Calculated properties

AlAs3Ga3N (space group Cm, No. 8) by DFT (PBEsol) -> formation energy from the elements -0.3 eV atom⁻¹
ScAuZn2 (space group Fm-3m) by r2SCAN+SOC -> density of states within about 0.2 eV of the Fermi energy 0.276 states/eV per atom, mean Fermi speed 6.682 10⁵ m/s
AsCa4P11 (space group P1, No. 1), +2% biaxial strain in the (100) plane, other dimensions held by MACE-MPA-0 (machine-learned potential) -> ΔE vs. the undeformed cell 5.343 meV/atom, direction-averaged in-plane stress σip (positive for tension) 1.805 GPa
Ca2Pt5AuAl4 (space group Cmmm) by DFT (PBEsol) -> shear modulus (VRH average) 68.47 GPa, E_Hill 176.4 GPa, ω_max(Γ) of the simulation cell 424.9 cm^-1, ν (Hill average) 0.288, speed of sound (longitudinal, polycrystalline) 4.648 km s⁻¹, transverse wave speed cT in a polycrystalline solid 2.535 km s⁻¹
Rb2TiF4Cl2 (space group C2/m) by DFT (r2SCAN) (remark: without LO-TO splitting) -> maximum zone-center phonon frequency (no LO-TO splitting) 599 cm^-1
B2Ba2O6Sr (space group R-3m, No. 166) by DFT (LDA) -> formation energy from the elements -3.1 eV atom⁻¹
As2Ga3P (space group P3m1, No. 156), +1.5% uniaxial strain along [0001] by RS-DDH -> calculated lowest direct bandgap 1.234 eV
Ga3Ti2Zn (space group R-3m, No. 166), on the lattice of Zr2ZnGa3 by DFT (PBEsol) -> ρ0λ along c 24.04 10⁻¹⁶ Ω m²
Al3Si (space group Pm-3m, No. 221), on the lattice of Al3Ge by r2SCAN+D3(BJ) -> unscreened plasma energy averaged over polarisation directions 12.05 eV, bulk resistivity × MFP, directional mean 5.176 10⁻¹⁶ Ω m²
InTaO4 (space group Cmmm) by MACE-MPA-0 (machine-learned potential) -> cell volume per atom 13 Å³ per atom [observed: InTaO4 (P2/c): volume 11.98 Å³/atom (diffraction)]
Ag3CaGa2 (space group Cmmm, No. 65), +2% biaxial strain in the (001) plane, other dimensions held by DFT (PBEsol) (remark: without LO-TO splitting) -> maximum zone-center phonon frequency (no LO-TO splitting) 209 cm^-1
Be2CdHg2Te5 (space group R3m, No. 160) by DFT (PBEsol) -> lowest optical-branch frequency at the BZ center (negative for an imaginary mode) 16.24 cm^-1
Al2C2TaTi3 (space group P3m1, No. 156), on the lattice of Ti3TaIn2C2 by r2SCAN+D3(BJ)-ATM+SOC -> density of states within about 0.2 eV of the Fermi energy 0.356 states/eV per atom
Co2GeSi3 (space group Pn-3m, No. 224) by DFT (r2SCAN) -> ω_max(Γ) of the simulation cell 359.3 cm^-1, mixing energy relative to CoSi2 and CoGe2 in the Fm-3m structure 33.92 meV/atom
Mo4RhRuW2 (space group Pmmm, No. 47) by DFT (PBEsol) -> calculated E_gap 0.0 eV
Ba2CuMg (space group R3m, No. 160) by DFT (r2SCAN) -> D_calc 3.561 g cm⁻³, mean distance to the closest neighbouring atom 3.147 angstrom, cell parameter a 4.742 angstrom, unit-cell parameter c 26.03 angstrom, ⟨dNN⟩ (Cu site, 3-fold coordination) 2.738 angstrom